Calculated properties

| Crystal | Space group | Functional | Remark | Volume [Å^3/atom] | experiment |
|---|---|---|---|---|---|
| intermetallic Sc₂CuGa₃ | P3m1 | r2SCAN+D3(BJ)-ATM | - | 17 | - |
| ilmenite-type GeMgO₃ | - | hybrid DFT (HSE06) | - | 10 | volume 9.67 Å³/atom (diffraction) |
| intermetallic PtAg₃ | I4/mmm | DFT (r2SCAN) | - | 17 | - |
| scandium gallium fluoride (ScGa₂F₉) | P3̄m1 | DFT (r2SCAN) | doubtful: two programs disagree under PBEsol | 14 | - |
| Mo₄S₂Se₅Te | Pm | r2SCAN+rVV10 | - | 21 | - |
| palladium fluoride (PdF₅) | C2/c | DFT (LDA) | - | 11 | - |
| intermetallic VOs | Pm3̄m | DFT (r2SCAN) | - | 14 | - |
| TlCdBr3 | Pnma | DFT-PBEsol | - | 29 | volume 29.86 Å³/atom (diffraction) |
| intermetallic CoMn | Pm3̄m | MEAM (force field) | - | 11 | - |
| Ni2CuAl | Pmmm | optPBE-vdW | - | 12 | - |
| intermetallic Sc₅NiAg₄ | P4/mmm | DFT (r2SCAN) | - | 19 | - |
| AgCuAl | P21/m | DFT-PBEsol | - | 14 | - |